Simulation summary

Ni3Sb (I4/mmm) by EV93 => theoretical bandgap energy 0.0 eV
MgVCo2 (P4/mmm) by PBEsol => ΔH_f -0.1 eV atom⁻¹
Rb2SrZn2Se2S2 (Cm) by r2SCAN => mean atomic volume 28 Å³ per atom
Co6PdPt3Ni6 (Fmm2) by r2SCAN => density 12.07 g cm⁻³, mean nearest-neighbour (NN) spacing 2.535 Å, length of lattice vector a 7.113 Å, lattice parameter b 7.426 Å, cell length c 14.55 Å, mean Pt–neighbor distance (12 nearest neighbors) 2.572 Å
pyrite-type SnO2, beryllium-on-tin substitution (BeSn), 1 out of 16 by DD-RSH-CAM (remark: doubtful) => theoretical widest band gap in the vicinity of the Fermi level 3.424 eV [lab value: undoped SnO2 (rutile, P42/mnm): band gap 3.8 eV (powder, UV-vis-NIR diffuse reflectance)]
CaPt4Ge2 (001) (P42/mnm), 7.9 Å thick film by PBEsol => theoretical bandgap energy 0.0 eV
TaPd2Cu (I4/mmm) by r2SCAN => mean density of states in a window of roughly ±0.4 eV centred on E_F 0.504 states/eV per atom
V5Ir (Cmmm), (100) surface, 8.5 Å film by LDA => vacuum work function 4.6 eV
MoRh (110) (P4/mmm), 5.8 Å thick film by r²SCAN+SOC => theoretical bandgap energy 0.0 eV [lab value: bulk MoRh (phase not stated): band gap 0 eV (a metal, no gap)]
TiFePt14 (P4/mmm) by PBEsol+DMFT (remark: doubtful: differences from other cells or methods may come from unequal k-meshes, smearings or other settings) => largest paramagnetic-state d-shell local moment at long times 2.629 μB, largest instantaneous d-electron local moment 2.791 μB
LaAg2Zn2 (100) (I4/mmm), 6.4 Å thick film by LDA => vacuum work function 3.7 eV
Ba4Ta2O9 (P63/m), rhenium-on-tantalum substitution (ReTa), 1 out of 4 by PBEsol => theoretical widest band gap in the vicinity of the Fermi level 2.393 eV, theoretical energy of the lowest unoccupied state relative to the highest occupied state 0.000 eV
ordered Sn0.2Ge0.8S0.2Se0.8 (11-20) (R3m), 5.9 Å thick film by r2SCAN => conduction band minimum below the vacuum level 4.3 eV
beta-HgB4O7 by DD-RSH-CAM (remark: doubtful) => theoretical widest band gap in the vicinity of the Fermi level 5.114 eV
FeCo2Ni (R3m), (11-20) surface, 3.7 Å film by r2SCAN => vacuum work function 4.1 eV
CoCu2Al4, (100)-cut slab, thickness ≈ 12 Å, indices referred to the ordered cell, In substituted for the outermost Al by HSEsol => theoretical bandgap energy 0.0 eV
Pb3SeTe2 (010) (Pmmn), 6.4 Å thick film by HSE12 => E_vac − E_VBM 4.8 eV
MgLa2YCo (P4/mmm), neutral cobalt antisite on the lanthanum site (CoLa), pure-element reservoirs, 30-atom supercell by PBEsol => defect formation enthalpy ΔH_f 2.0 eV
Sr2Ti2As2OF2 (100) (I4/mmm), 8.0 Å thick film by HSE06 (remark: doubtful: this k-mesh is coarse for a metal) => conduction band minimum below the vacuum level 2.4 eV
Ta2Ru5As (100) (Pbam), 8.1 Å thick film by r²SCAN+D3(BJ)-ATM => surface energy 3.0 J/m^2
B3 MgSe by r2SCAN => G_VRH 17.96 GPa, Hill-averaged Young's modulus 48.15 GPa, second-order elastic constant C11 63.84 GPa, second-order elastic constant C12 43.71 GPa, second-order elastic constant C44 26.45 GPa, Poisson's ratio from the Hill-averaged bulk and shear moduli 0.341
Cs2MoO2S2 (C2/c) by HSE06 => theoretical bandgap energy 3.4 eV
In2Se, (001)-cut slab, approx. thickness 9 Å, Ag instead of the outermost In by HSE06 => theoretical bandgap energy 0.0 eV
Zr8Bi (I4/mmm), (001) surface, 8.4 Å film by HSE06 => vacuum work function 3.5 eV